Q: What does r2SCAN+D3(BJ) give for gray As (space group R-3m) (remark: without LO-TO splitting)?
A: The highest optical phonon frequency at Γ is 259 1/cm.
Experiment gives it a highest zone-centre phonon of 257 cm⁻¹ (A1g mode, crystalline As, Raman spectroscopy).

Task: estimate the GGA-PBEsol result for monoclinic Al₂GaIn₅Sb₈ (space group Cm, no. 8).
Answer: unit-cell parameter a 12.83 Å, b lattice parameter 10.71 Å, unit-cell parameter c 6.672 Å, density ρ 6.883 g cm⁻³, mean nearest-neighbor separation 2.920 Å and β angle of the conventional unit cell 118.3 deg

Q: What does r²SCAN give for cubic AlLaO₃?
A: The V/N is 11 Å^3/atom.
When AlLaO3 (Pm-3m) is measured, the volume is 11.08 Å³/atom (diffraction).

Q: What does Stillinger-Weber (force field) give for orthorhombic Zn₂Cd₃S₂Te₃ (space group Imm2, no. 44)?
A: The isotropic shear modulus μ (Hill approximation) is 19.76 GPa, the VRH Young's modulus is 52.73 GPa, the isotropic Poisson ratio (VRH) is 0.334, the speed of sound (longitudinal, polycrystalline) is 3.800 km/s, the aggregate shear-wave velocity V_S is 1.896 km/s and the Debye temperature (elastic) is 209.4 K.

Q: What does GGA-PBEsol give for monoclinic Co₂Ca₂N₃ (space group C2/m, no. 12) (remark: doubtful)?
A: The magnetic moment is 0.2 μB/atom.

Task: estimate the r²SCAN result for Mg3Hg2Se5 (space group I-4m2) (+1.5% biaxial strain in the (001) plane).
Answer: reciprocal of the direction-averaged inverse hole effective mass 0.405 m0, energy difference ΔE with respect to the unstrained lattice 1.541 meV/atom and mean in-plane stress (negative in compression) 0.598 GPa

Task: estimate the BEEF-vdW result for orthorhombic Mo₅Ti₃ (space group Cmmm, no. 65).
Answer: mean density of states in a window of roughly ±0.2 eV centred on E_F 1.303 states/eV per atom

Q: What does GGA-PBEsol give for hexagonal Ti₃C₂As (space group P6₃/mmc, no. 194) (-3% biaxial strain in the (10-10) plane)?
A: The V/N is 12 Å^3/atom.

Q: What does HSE give for tetragonal Sr₂CaPBi (space group P4/mmm, no. 123) (at 6 GPa)?
A: The computed VBM–CBM gap is 0.5 eV.

Q: What does GGA-PBEsol give for tetragonal HgZnCuBTe₄ (space group I4̄, no. 82)?
A: The V/N is 26 Å^3/atom.

Task: estimate the LDA result for cubic OsMoTa₂ (space group Fm3̄m, no. 225) (+4.5% biaxial strain in the (111) plane).
Answer: mean density of states in a window of roughly ±0.2 eV centred on E_F 0.262 states/eV per atom and mean carrier speed at the Fermi energy 4.554 10⁵ m/s

Q: What does r²SCAN give for NbZrInC (space group P-3m1)?
A: The V/N is 17 Å^3/atom.

Task: estimate the PET-OMat-S (machine-learned potential) result for monoclinic In₄AgAuNi₂ (space group P2/m, no. 10).
Answer: isotropic shear modulus μ (Hill approximation) 21.52 GPa, VRH Young's modulus 58.53 GPa, isotropic Poisson ratio (VRH) 0.360, speed of sound (longitudinal, polycrystalline) 3.325 km/s, aggregate shear-wave velocity V_S 1.556 km/s and Debye temperature (elastic) 190.3 K

Task: estimate the LDA (VWN) result for orthorhombic Rh₅Hf (space group Cmmm, no. 65).
Answer: mean density of states in a window of roughly ±0.2 eV centred on E_F 1.152 states/eV per atom

Task: estimate the r²SCAN result for Ca4HfPtO8 (space group P2/m) (-4.5% biaxial strain in the (010) plane).
Answer: V/N 12 Å^3/atom

Task: estimate the HSE result for orthorhombic PtNb₃Ta₂ (space group Cmmm, no. 65).
Answer: enthalpy of formation -0.3 eV atom⁻¹

Task: estimate the MS-PBEl result for orthorhombic AuCr₃ (space group Cmmm, no. 65) (remark: not the ground state; doubtful).
Answer: computed VBM–CBM gap 0.0 eV

Task: estimate the r2SCAN+D3(BJ) result for rhombohedral AgCaTeI (space group R3̄m, no. 166).
Answer: CBM effective mass 0.31 m0

Task: estimate the mBEEF result for trigonal SnZr₂S₂Se₄ (space group P3m1, no. 156).
Answer: CBM effective mass 0.53 m0

Task: estimate the GGA-PBEsol result for Li2Y2SiS6 (space group Cc) (remark: without LO-TO splitting).
Answer: highest optical phonon frequency at Γ 536 1/cm

Task: estimate the SG4 result for RbKCu4Cl4I2 (space group Pm).
Answer: CBM effective mass 0.38 m0

Task: estimate the GGA-PBEsol result for K2BaIrO4 (space group I-4m2) (-1% biaxial strain in the (001) plane).
Answer: computed VBM–CBM gap 0.3 eV

Task: estimate the GGA-PBEsol result for monoclinic Zn₁₃Rh (space group C2/m, no. 12).
Answer: ⟨d_NN⟩ (Rh site, 12-fold coordination) 2.597 Å

Q: What does r2SCAN+D3(BJ) give for monoclinic Bi₂Sc₂Sb₂Te₉ (space group Cm, no. 8) (at 4 GPa)?
A: The reciprocal of the direction-averaged inverse hole effective mass is 0.155 m0.